Q: What does DFT (PBEsol) give for NiAs-type NiTe (space group P63/mmc)?
A: The bulk resistivity × MFP, directional mean is 8.285 10⁻¹⁶ Ω m², the resistivity–mean free path product in the basal plane is 9.665 10⁻¹⁶ Ω m², the (ρλ)_c is 6.444 10⁻¹⁶ Ω m², the ν (Hill average) is 0.353, the v_L (polycrystal) is 4.419 km s⁻¹ and the transverse sound velocity v_t of the polycrystalline aggregate is 2.105 km s⁻¹.

Q: What does DFT (PBEsol) give for TiCoCuAl (space group P4mm)?
A: The bulk resistivity × MFP, directional mean is 11.05 10⁻¹⁶ Ω m², the resistivity–mean free path product in the basal plane is 9.646 10⁻¹⁶ Ω m², the (ρλ)_c is 15.60 10⁻¹⁶ Ω m², the ν (Hill average) is 0.307, the v_L (polycrystal) is 6.294 km s⁻¹ and the transverse sound velocity v_t of the polycrystalline aggregate is 3.324 km s⁻¹.

Task: estimate the DFT (PBEsol) result for RuCuTi2 (space group P4/mmm).
Answer: bulk resistivity × MFP, directional mean 8.909 10⁻¹⁶ Ω m², resistivity–mean free path product in the basal plane 9.510 10⁻¹⁶ Ω m², (ρλ)_c 7.908 10⁻¹⁶ Ω m², ν (Hill average) 0.335, v_L (polycrystal) 5.958 km s⁻¹ and transverse sound velocity v_t of the polycrystalline aggregate 2.967 km s⁻¹

Experimentally, TiHfCN (alloy, Fm-3m) has a Poisson's ratio of 0.21 (sound velocity).
Q: What does DFT (PBEsol) give for TiHfCN (space group P3m1)?
A: The bulk resistivity × MFP, directional mean is 12.32 10⁻¹⁶ Ω m², the resistivity–mean free path product in the basal plane is 18.82 10⁻¹⁶ Ω m², the (ρλ)_c is 7.286 10⁻¹⁶ Ω m², the ν (Hill average) is 0.254, the v_L (polycrystal) is 6.884 km s⁻¹ and the transverse sound velocity v_t of the polycrystalline aggregate is 3.954 km s⁻¹.

Q: What does DFT (PBEsol) give for ordered W0.5Mo0.5Ge0.5Si0.5 (space group P3m1)?
A: The bulk resistivity × MFP, directional mean is 18.14 10⁻¹⁶ Ω m², the resistivity–mean free path product in the basal plane is 21.71 10⁻¹⁶ Ω m², the (ρλ)_c is 13.66 10⁻¹⁶ Ω m², the ν (Hill average) is 0.280, the v_L (polycrystal) is 5.879 km s⁻¹ and the transverse sound velocity v_t of the polycrystalline aggregate is 3.252 km s⁻¹.

Task: estimate the DFT (PBEsol) result for PtCuAl (space group P3m1).
Answer: bulk resistivity × MFP, directional mean 8.056 10⁻¹⁶ Ω m², resistivity–mean free path product in the basal plane 8.292 10⁻¹⁶ Ω m², (ρλ)_c 7.622 10⁻¹⁶ Ω m², ν (Hill average) 0.344, v_L (polycrystal) 4.662 km s⁻¹ and transverse sound velocity v_t of the polycrystalline aggregate 2.272 km s⁻¹

Task: estimate the DFT (PBEsol) result for ScSe (scandium monoselenide) (space group P6_3/mmc).
Answer: bulk resistivity × MFP, directional mean 14.72 10⁻¹⁶ Ω m², resistivity–mean free path product in the basal plane 17.98 10⁻¹⁶ Ω m², (ρλ)_c 10.80 10⁻¹⁶ Ω m², ν (Hill average) 0.250, v_L (polycrystal) 5.617 km s⁻¹ and transverse sound velocity v_t of the polycrystalline aggregate 3.244 km s⁻¹

Q: What does DFT (PBEsol) give for epsilon-titanium hydride?
A: The bulk resistivity × MFP, directional mean is 14.88 10⁻¹⁶ Ω m², the resistivity–mean free path product in the basal plane is 15.70 10⁻¹⁶ Ω m², the (ρλ)_c is 13.46 10⁻¹⁶ Ω m², the ν (Hill average) is 0.420, the v_L (polycrystal) is 6.837 km s⁻¹ and the transverse sound velocity v_t of the polycrystalline aggregate is 2.544 km s⁻¹.

Q: What does DFT (PBEsol) give for B2 TiAl (space group Pm-3m) (on the lattice of TiMo)?
A: The bulk resistivity × MFP, directional mean is 8.209 10⁻¹⁶ Ω m².

Task: estimate the DFT (PBEsol) result for TiWC (space group P3m1).
Answer: bulk resistivity × MFP, directional mean 43.77 10⁻¹⁶ Ω m², resistivity–mean free path product in the basal plane 49.34 10⁻¹⁶ Ω m², (ρλ)_c 35.72 10⁻¹⁶ Ω m², ν (Hill average) 0.291, v_L (polycrystal) 6.216 km s⁻¹ and transverse sound velocity v_t of the polycrystalline aggregate 3.377 km s⁻¹

Task: estimate the DFT (PBEsol) result for NbMo2 (space group P-3m1).
Answer: bulk resistivity × MFP, directional mean 6.785 10⁻¹⁶ Ω m², resistivity–mean free path product in the basal plane 6.931 10⁻¹⁶ Ω m², (ρλ)_c 6.511 10⁻¹⁶ Ω m², ν (Hill average) 0.316, v_L (polycrystal) 6.249 km s⁻¹ and transverse sound velocity v_t of the polycrystalline aggregate 3.243 km s⁻¹

Task: estimate the r2SCAN meta-GGA result for TaSiC2 (space group P3m1).
Answer: bulk resistivity × MFP, directional mean 14.52 10⁻¹⁶ Ω m², resistivity–mean free path product in the basal plane 14.28 10⁻¹⁶ Ω m², (ρλ)_c 15.02 10⁻¹⁶ Ω m², ν (Hill average) 0.273, v_L (polycrystal) 6.748 km s⁻¹ and transverse sound velocity v_t of the polycrystalline aggregate 3.772 km s⁻¹